DFT results

Formula & Space group & Case & Method & Remark & Mean atomic volume [Å^3/atom] & experimental value \\
\hline
Kr & P63/mmc & - & HSE06+D3 & - & 55.6 & - \\
Ti2MnF9 & P-3m1 & - & LDA & - & 14.6 & - \\
BaMgAg2Al & I-4m2 & - & PBEsol & - & 24.1 & - \\
Sc3InO & Pm-3m & ε_[111] = +1%, uniaxial & PBEsol & - & 17.1 & - \\
FePdS2 & P-6m2 & pressurized to 4 GPa & HSE06 & doubtful & 16.0 & - \\
LaBiAl2O6 & P4/mmm & - & AM05 & - & 10.7 & - \\
SiI3F & Pnma & at 4.5 GPa & r2SCAN+D3(BJ) & - & 29.2 & - \\
Co4Pd3Ni3 & P3m1 & - & r2SCAN+rVV10 & - & 12.0 & - \\
BiTe & Fm-3m & - & r2SCAN & - & 33.8 & volume = 33.85 Å³/atom (diffraction) \\
Al4SiC4 & P63mc & ε_[0001] = +1%, uniaxial & HSE06 & - & 11.2 & unstrained Al4SiC4 (P63mc): volume = 11.20 Å³/atom (298 K, diffraction) \\
SeS & P1 & (001) plane strained biaxially by +1% & PET-MAD-S 1.6+D3(BJ) (machine-learned potential) & doubtful: it relaxed to a cell whose proportions differ from the given one's by over 8% & 27.2 & - \\
MgCdBe2Te4 & P3m1 & - & r2SCAN & - & 28.3 & - \\
LaClAt2 & R3m & - & vdW-DF2 & - & 43.6 & - \\
CHI3 & P63 & pressurized to 3 GPa & rVV10 & - & 24.9 & - \\
MoAs2 & Cmc21 & -1% biaxial strain in the (001) plane & PET-OMat-S (machine-learned potential) & - & 17.0 & unstrained MoAs2 (C2): volume = 16.77 Å³/atom (diffraction) \\
Fr2AgCl6 & Fm-3m & pressurized to 1.5 GPa & PET-MAD-S 1.6 (machine-learned potential) & - & 28.7 & - \\
Rb2PbCl4 & C2/m & - & HSE06 & doubtful: it relaxed to a cell whose proportions differ from the given one's by over 8% & 34.4 & - \\
TiAl3-type Pd3In & - & (001) plane strained biaxially by -3% & r2SCAN & - & 15.8 & - \\
TiTcPtAl & F-43m & - & MS2 & - & 14.3 & - \\
Ba4Zn3Al & Pmm2 & - & PBEsol & - & 33.4 & - \\
Sc2CoCrO6 & R-3 & - & HSE06 & - & 10.1 & - \\
ZrNi2As2 & I4/mmm & - & PBEsol & - & 14.7 & - \\
CoPd4In3 & P2/m & - & PET-OMat-S (machine-learned potential) & - & 16.8 & - \\
YAl & Cmcm & - & WC & - & 23.8 & - \\
wurtzite InSb & P63mc & ε_[0001] = +1.2%, uniaxial & PET-MAD-S 1.6 (machine-learned potential) & - & 35.2 & unstrained InSb (F-43m): volume = 33.85 Å³/atom (diffraction) \\
CF5NS2 & P-1 & (100) plane strained biaxially by +2% & rev-vdW-DF2 & - & 15.7 & unstrained CF5NS2 (P-1): volume = 15.72 Å³/atom (diffraction) \\
CoAuAgIn & I-4m2 & at 6 GPa & PBEsol & - & 15.4 & - \\
Sc5RhZn4 & P4/mmm & - & r2SCAN & - & 18.1 & - \\
RbReO4 & I41/a & +3% biaxial strain in the (100) plane & r2SCAN & - & 19.3 & - \\
Bi2Te3-type In2Te3 & - & - & BEEF-vdW & - & 33.0 & In2Te3 (F-43m): volume = 35.18 Å³/atom (diffraction) \\
Pt2CuAl & P4/mmm & - & r2SCAN+D3(BJ)-ATM & - & 13.7 & - \\
TiHf2S2Se4 & P3m1 & pressurized to 0.5 GPa & r2SCAN+rVV10 & - & 22.9 & - \\